DFT results

With rSCAN, we obtain for a Ga dopant on a Sn site (site 2 of 3) in Sn$_3$Si$_7$ in R3m (1 of 12 replaced) a calculated gap between filled and empty levels of 0.000 eV.
Calculations on a (110)-oriented slab of PdAu (film thickness ~10 Å, {100}-oriented with respect to the parent cubic axes) with r2SCAN+SOC yield a work function of 5.34 eV.
With DFT-PBEsol, we obtain for a Nb dopant on a Ta site (6-fold site) in TaMoN$_2$ in P$\bar{6}$ (11.1% Nb substitution) a density of states within about 0.4 eV of the Fermi level of 0.496 states/eV per atom.
Calculations on Na3BiO4 in P2/c with LAK (remark: doubtful) yield a hole mass (harmonic mean over directions) of 3.497 m_e.
With LDA (VWN), we obtain for LaY$_2$BiSe$_4$ in P4/mmm a density of states within about 0.4 eV of the Fermi level of 0.512 states/eV per atom.
With DFT-PBEsol, we obtain for a Ge dopant on an Al site (3-fold site) in GaAlNP in P3m1 (1 of 8 replaced) a lattice constant a of 3.523 Å, a lattice constant c of 11.46 Å, a mean distance from the doped site to its 3 nearest neighbours of 2.192 Å and a change in volume per atom of 1.341 %.
With AM05, we obtain for beta-cobalt a density of states within about 0.2 eV of the Fermi level of 1.162 states/eV per atom, a mean Fermi velocity of 3.691 10⁵ m/s, a spin polarisation near the Fermi level of -74.10 % and a largest spin moment on one atom of 1.604 μB. Measurements on Co (cubic close-packed (fcc), nanocrystalline, Fm-3m) find an ordered moment of 1.8 μB (film, 21.6 nm, for Co, 300 K, SQUID magnetometry).
Calculations on the (110) surface of SnSSe in Imma (5.3 Å film) with DFT-PBEsol yield an ionization energy of 5.68 eV.
With PBE+D3(BJ), we obtain for the (110) surface of orthorhombic tridymite (SiO2) in C2221 (13.2 Å film) an electron affinity of 4.86 eV. When SiO2 (amorphous) is measured, the electron affinity is 0.9 eV (298 K).
Calculations on a (010) slab of Rh2O3(II)-type indium(III) oxide (8.3-Å-thick slab) with DFT-PBEsol yield a surface energy of 1.42 J/m2.
Calculations on a (110) slab of chalcopyrite cadmium silicon arsenide (4.2-Å-thick slab) with HSE06@PBE yield a calculated smallest direct gap of 1.642 eV. As measured, bulk CdSiAs2 (chalcopyrite, I-42d) has a band gap of 1.6 eV (298 K).
Calculations on an In dopant on a Ga site (site 4 of 4) in Ga$_2$BP$_3$ in Pm (1 of 8 replaced) with DFT-PBE yield a lattice constant a of 6.448 Å, a lattice constant b of 3.668 Å, a lattice constant c of 9.090 Å, a mean distance from the doped site to its 4 nearest neighbours of 2.448 Å and a change in volume per atom of 2.442 %.
With DFT-r2SCAN, we obtain for the (11-20) surface of NiP2O6 in P-31m (9.0 Å film) (remark: not the ground state) a largest spin moment on one atom of 1.720 μB.
Calculations on MgZnO$_2$ in R$\bar{3}$m with DFT-HSE06 yield a calculated widest gap near the Fermi level of 4.131 eV and a calculated gap between filled and empty levels of 4.131 eV. When MgZnO2 (alloy, P63mc) is measured, the band gap is 4.5 eV (film).
With DFT-PBEsol, we obtain for a Te dopant on an As site in Mg$_2$AsH in P4/mmm (1 of 8 replaced) a lattice constant a of 4.229 Å, a lattice constant c of 3.697 Å, a mean distance from the doped site to its 8 nearest neighbours of 2.946 Å and a change in volume per atom of 2.800 %.
With DFT-r2SCAN, we obtain for a (110) slab of rock-salt rubidium bromide in Fm$\bar{3}$m (12.4-Å-thick slab) an electron affinity of 1.26 eV.
Calculations on Al substituting for Ge in Ge3Sn3N8 in P-6 (1 in 6) with PW91 (remark: doubtful: the moment doesn't fit the electron count, so bands are partly filled on this k-mesh) yield a net spin moment of the cell of 0.524 μB and a largest spin moment on one atom of 0.222 μB.
Calculations on a (010) slab of MoSi$_2$C$_3$ in Imm2 (9.7-Å-thick slab) with DFT-PBE yield a work function of 5.21 eV.
Calculations on the (11-20) surface of TiS in P-6m2 (8.0 Å film) with DFT-PBE yield a density of states within about 0.2 eV of the Fermi level of 0.903 states/eV per atom.
Calculations on a 2D sheet of BiSbTe$_3$ in R3m (3-layer stack) with vdW-DF-cx (remark: doubtful) yield an electron affinity of 4.48 eV.
With DFT-PBE, we obtain for a (110) slab of IrCo$_3$ in Cmc2$_1$ (8.7-Å-thick slab) a work function of 4.80 eV.
With DFT-r2SCAN, we obtain for a neutral Cs-site vacancy in CsBC$_7$ in Amm2 (36-atom supercell) a calculated widest gap near the Fermi level of 0.567 eV and a calculated gap between filled and empty levels of 0.000 eV.
With DFT (LDA), we obtain for a (001) slab of CuAl$_5$ in P2/m (13.3-Å-thick slab) a surface energy of 0.96 J/m2.
With DFT-r2SCAN, we obtain for SnSiO$_4$ in Pmmm a volume of 10.1 Å³/atom.